First-principles data

Calculations on half-Heusler LiPZn with r2SCAN+rVV10 yield a modulus of rigidity of 58 GPa and an elastic modulus of 138 GPa.

As measured, AsNa3S3 (P213) has a volume of 22.45 Å³/atom (diffraction). With r2SCAN+rVV10, we obtain for rhombohedral AsNa$_3$S$_3$ [R3c] a volume per atom of 21.5 Å³/atom.

Calculations on SnSi7 [I-42m] with DFT (PBE) yield a calculated minimum direct band gap of 0.64 eV.

Calculations on monoclinic CoO$_6$SbSr$_2$ [C2/m] (nonmagnetic calculation) with r2SCAN+U yield a formation enthalpy of -2.24 eV per atom.

With DFT (r2SCAN), we obtain for hexagonal AgAl$_3$Lu$_3$Ni$_2$ [P-62m] (nonmagnetic calculation) a modulus of rigidity of 35 GPa and an elastic modulus of 94 GPa.

Measurements on PbClF (P4/nmm) find a band gap of 5.2 eV (single crystal, reflection spectroscopy). With GW (G0W0@r2SCAN), we obtain for matlockite (PbClF) [P4/nmm] (start: r²SCAN) a calculated bandgap energy of 5.43 eV.

With DFT (r2SCAN), we obtain for BaTi2OTe2 [P4/mmm] a ρ$_{calc}$ of 5.93 g/cm^3, an E$_{hull}$ (compound itself excluded from the hull) of 158 meV atom⁻¹, a cohesion energy of 4.89 eV per atom and a density of states at the Fermi energy of 0.33 per eV per atom.

With DFT (r2SCAN), we obtain for rhombohedral CoRbS$_2$ [R-3m] a magnetic moment of 0.00 μB per atom.

As measured, NbSi2 (P6222) has a volume of 14.60 Å³/atom (diffraction). With DFT (PBE), we obtain for C11b NbSi$_2$ a volume per atom of 14.8 Å³/atom.

Calculations on tetragonal Fe$_2$GaMn [I4/mmm] with DFT (r2SCAN) yield a formation enthalpy of -0.05 eV per atom.

Calculations on monoclinic Li$_2$MgNi$_2$O$_5$ [Cm] with r2SCAN+U yield a volume per atom of 8.5 Å³/atom.

Calculations on orthorhombic LiO$_4$ScZr [Pmc2$_1$] with hybrid DFT (HSE06) yield a calculated bandgap energy of 5.63 eV.

Calculations on monoclinic As$_4$F$_2$Hf$_2$O$_{13}$ [C2] with r2SCAN+rVV10 yield a ρ$_{calc}$ of 4.51 g/cm^3, an E$_{hull}$ (compound itself excluded from the hull) of 43 meV atom⁻¹ and a cohesion energy of 5.23 eV per atom.

When BaO (Fm-3m) is measured, the cohesive energy is 983 kJ/mol (298 K, standard enthalpy of atomisation). When BaO (halite, Fm-3m) is measured, the density is 6.09 g/cm³ (calculated from molar volume). Calculations on BaO [R3m] with DFT (r2SCAN) yield a ρ$_{calc}$ of 6.17 g/cm^3, an E$_{hull}$ (compound itself excluded from the hull) of 26 meV atom⁻¹ and a cohesion energy of 5.17 eV per atom.

With DFT (PBE), we obtain for tetragonal B$_2$Mn$_2$U [I4/mmm] a ρ$_{calc}$ of 11.13 g/cm^3, an E$_{hull}$ (compound itself excluded from the hull) of 130 meV atom⁻¹, a cohesion energy of 5.60 eV per atom and a density of states at the Fermi energy of 0.92 per eV per atom.

Calculations on double perovskite Ba$_2$IrO$_6$Sm with DFT (PBE) yield a ρ$_{calc}$ of 7.68 g/cm^3, an E$_{hull}$ (compound itself excluded from the hull) of -47 meV atom⁻¹ and a density of states at the Fermi energy of 0.30 per eV per atom.